First-principles data

CuAlSn2O6 (space group R3) was studied in rigid-ion Morse (force field), where its shear modulus (Hill average) equals 67.90 GPa, its Young's modulus (Hill average) equals 178.9 GPa, its elastic constant C11 equals 310.8 GPa, its elastic constant C12 equals 107.6 GPa, its elastic constant C13 equals 86.21 GPa and its elastic constant C33 equals 293.3 GPa. Within GW (G₀W₀@LDA), cubic HfSnO4 (space group F-43m) is found to have a computed smallest direct gap of 6.313 eV. orthorhombic ordered Hf0.25Zr0.25Ti0.5Si2 (space group Amm2) was studied in PET-OMat-S (machine-learned potential), where its shear modulus (Hill average) equals 87.04 GPa, its Young's modulus (Hill average) equals 212.1 GPa, its Poisson's ratio (Hill average) equals 0.218, its longitudinal speed of sound in a polycrystal equals 6.773 km/s, its transverse speed of sound in a polycrystal equals 4.066 km/s and its elastic Debye temperature equals 536.9 K. Within DFT-PBE, hexagonal In2ZrN2S2 (space group P-6m2) is found to have a lattice constant a of 3.586 Å, a lattice constant c of 11.44 Å, a density of 5.382 g/cm³ and a mean distance to the nearest neighbour of 2.427 Å. tetragonal Y2O2Te (space group I4/mmm) ((001) plane strained biaxially by +1%) was studied in DFT-PBEsol, where its volume equals 18.9 Å³ per atom. monoclinic NiAg3In8 (space group C2) was studied in PET-OMat-S (machine-learned potential), where its formation energy equals -0.03 eV per atom. rhombohedral ordered Ga0.5Al0.5P (space group R3m) was studied in DFT-PBEsol, where its lowest optical phonon at the zone centre (negative if imaginary) equals 89.92 cm⁻¹. Within DFT-PBE, orthorhombic Tb2VB4 (space group Ibam) is found to have a volume of 15.7 Å³ per atom. Ca3ZnO4 (space group Pmm2) was studied in SevenNet-l3i5 (machine-learned potential), where its lowest optical phonon at the zone centre (negative if imaginary) equals -160.6 cm⁻¹. wurtzite MgTe (space group P63mc) was studied in PET-OMat-S (machine-learned potential), where its volume equals 34.5 Å³ per atom. In the lab, MgTe (P63mc) shows a volume of 32.42 Å³/atom (diffraction). VCoSi (space group F-43m) (+3% biaxial strain in the (001) plane, other dimensions held) was studied in DFT-r2SCAN, where its energy relative to the unstrained cell equals 33.12 meV/atom and its mean in-plane stress, positive in tension equals 12.71 GPa. Within vdW-DF-C09, beta-H2NiO2 ((0001) plane strained biaxially by +0.75%) (remark: without LO-TO splitting) is found to have a highest zone-center phonon of 3455 cm⁻¹. Experiment gives unstrained H2NiO2 (P-3m1) a highest zone-centre phonon of 3634 cm⁻¹ (powder, FTIR spectroscopy). rhombohedral Ru2Co3Si10 (space group R-3m) was studied in PET-OMat-S (machine-learned potential), where its elastic constant C44 equals 66.33 GPa. cubic FeNi2O4 (space group Fd-3m) was studied in RPBE (remark: doubtful), where its density of states within about 0.4 eV of the Fermi level equals 0.811 states/eV per atom. Within DFT-PBE, Fe6GaSn (space group P-6m2) (spins alternating (0001) planes) is found to have a volume of 12.8 Å³ per atom. Within MS2, a nanosheet of FeS (same cell size and shape as FeSe) (remark: doubtful) is found to have a density of states within about 0.2 eV of the Fermi level of 0.462 states/eV per atom.